## In₂AlP₂As [P3m1, #156]
r²SCAN results
average electron effective mass: 0.10 m_0

## AsTaCl8 [P2]
PBE+D3(BJ) results
average electron effective mass: 1.96 m_0

## YSc2AlN4 [Cm], +1.5% biaxial strain in the (100) plane, other dimensions held
r²SCAN results
average electron effective mass: 0.32 m_0

## Al12P6As3BiSb2 [P1]
r²SCAN results
remark: doubtful
average electron effective mass: 0.32 m_0

## defect chalcopyrite CdGa₂Se₄, -1% biaxial strain in the (110) plane
GGA-PBEsol results
average electron effective mass: 0.13 m_0
measured: unstrained CdGa2Se4 (I-4): electron mass = 0.14 m_e (single crystal, 13 K, analysis of measured exciton spectra)

## Ga₂AlN₃ [P3m1, #156], +0.75% biaxial strain in the (0001) plane
GGA-PBEsol results
average electron effective mass: 0.22 m_0

## Ba₂SrHf₃O₉ [P4/mmm, #123]
GGA-PBE results
average electron effective mass: 0.49 m_0

## 10H-SiC [P3m1, #156], +3.6% uniaxial strain along [1-100]
r²SCAN results
average electron effective mass: 0.47 m_0
measured: unstrained SiC (α, P63mc): electron mass = 0.6 m_e (averaged effective mass)

## ordered PbS₀.₂Te₀.₈ [I4/mmm, #139], +2% biaxial strain in the (001) plane
GGA-PBEsol results
average electron effective mass: 0.17 m_0

## Ge2COS [Cc], +0.75% biaxial strain in the (001) plane
GGA-PBEsol results
average electron effective mass: 0.37 m_0

## ordered CsCl₀.₅Br₀.₅ [P4/mmm, #123]
r²SCAN results
average electron effective mass: 0.34 m_0

## MgIr₂O₄ [Fd3̄m, #227], +3% biaxial strain in the (001) plane, other dimensions held
GGA-PBEsol results
average electron effective mass: 0.35 m_0

## InAl₂PAs₂ [I4̄m2, #119], at 2 GPa
LDA (VWN) results
average electron effective mass: 0.11 m_0

## BaZnFeH₆ [F4̄3m, #216]
GGA-PBEsol results
average electron effective mass: 1.15 m_0

## K2Ge2Cl3Br3 [P-4m2], on the lattice of Rb2Ge2Cl3Br3
GGA-PBEsol results
average electron effective mass: 0.08 m_0

## Sn3GeSi2N8 [Pm]
GGA-PBEsol results
average electron effective mass: 0.25 m_0

## RbCl [Fm3̄m, #225], on the lattice of KCl
PBE+D3(BJ) results
average electron effective mass: 0.40 m_0
measured: unstrained RbCl (Fm-3m): electron mass = 1.03 m_e (polaron mass, cyclotron resonance)

## rhombohedral FeF₃ [R3̄c, #167]
GGA-PBEsol results
remark: doubtful
average electron effective mass: 5.15 m_0

## Li₆NbAsO₈ [P2, #3], +3% uniaxial strain along [010], other dimensions held
vdW-DF-C09 results
average electron effective mass: 1.32 m_0

## ZrSnHf₂Si₄O₁₆ [Immm, #71], -1.2% biaxial strain in the (001) plane
r2SCAN+D3(BJ)-ATM results
average electron effective mass: 0.77 m_0

## RbNaLi₂O₂ [Pmn2₁, #31]
PBE+D4 results
average electron effective mass: 0.46 m_0

## WMoSe4, sheet, +2.25% uniaxial strain along a shortest lattice vector, other dimensions held
GFN1-xTB (tight binding) results
average electron effective mass: 0.55 m_0

## ε-Ag₂V₄O₁₁ [C2/m, #12], +1.5% uniaxial strain along [001]
GGA-PBE results
remark: doubtful
average electron effective mass: 1.45 m_0

## Mg3Cd3Zn2S8 [C2/m]
GGA-PBE results
remark: doubtful
average electron effective mass: 0.28 m_0